Computed values

formula, symmetry, theory, computed VBM–CBM gap [eV], experimental value
BeGeN2, I-42d, r2SCAN meta-GGA, 3.79, "BeGeN2 (Pmc21): band gap = 4.9 eV (powder, diffuse reflectance)"
Na3ScF6, Ia-3, HSE06 hybrid DFT, 8.80, -
rhombohedral cobalt telluride (Co3Te8), R-3, r2SCAN+rVV10, 0.00, -
Cs4BiZnInTe3, Pma2, HSE06 hybrid DFT, 1.64, -
rhombohedral molybdenum trioxide, R-3c, r2SCAN meta-GGA, 0.68, "MoO3 (α, orthorhombic, Pnma): optical gap = 3.1 eV (powder, 298 K, approximate, UV-Vis diffuse reflectance)"
triclinic osmium molybdenum telluride (OsMo2Te4), P-1, HSE06 hybrid DFT, 0.66, -
Li3Ti3V2Co5Ge5, Imm2, HSE06 hybrid DFT, 1.56, -
orthorhombic lutetium platinum carbide (Lu2PtC), Cmcm, HSE06 hybrid DFT, 0.00, -
ilmenite sodium antimonate, R-3, r2SCAN meta-GGA, 3.58, band gap = 3.6 eV (ilmenite)
cubic strontium aluminum niobate, Fm-3m, DD-r2SCANH with spin-orbit coupling, 5.45, -
rhombohedral ordered Ge3Sb1.5As0.5, R3m, HSE06+D3, 0.00, -
tetragonal CuBe2BS4, I-4, HSEsol, 2.95, -
cubic scandium rhodium antimonide (Sc4Rh3Sb3), I-43d, r2SCAN meta-GGA, 0.14, -
tetragonal lead selenide, I41/amd, r2SCAN+rVV10, 1.16, "PbSe (phase not stated): band gap = 0.27 eV (300 K, direct, at L point)"
Pt2TiO6, Pnnm, HSE06 hybrid DFT, 1.85, -
In2SnSe, I-42d, HSE06 hybrid DFT, 0.00, -
hexagonal ordered Ga1.25Al1.75O4, P63/mmc, HSE06 hybrid DFT, 4.05, -
orthorhombic thorium cobalt boride (Th2CoB10), Pbam, r2SCAN meta-GGA, 0.00, -
GaAl3N4, P-4m2, HSE06 hybrid DFT, 4.45, "Al0.75Ga0.25N (alloy, wurtzite, P63mc): band gap = 5.25 eV (film, 300 K, deep-UV photoluminescence)"
AgAuCl2, R-3m, HSEsol, 2.76, -
pyrochlore-type scandium disilicate, -, HSE06 hybrid DFT, 5.70, -
Rb2AlOHF5, P2, HSE06 hybrid DFT, 7.18, -
tetragonal rubidium barium tin telluride (Rb2BaSnTe4), I-42m, r2SCAN+rVV10, 1.31, -
monoclinic CaMnNH, P21/m, HSE06 hybrid DFT, 1.50, -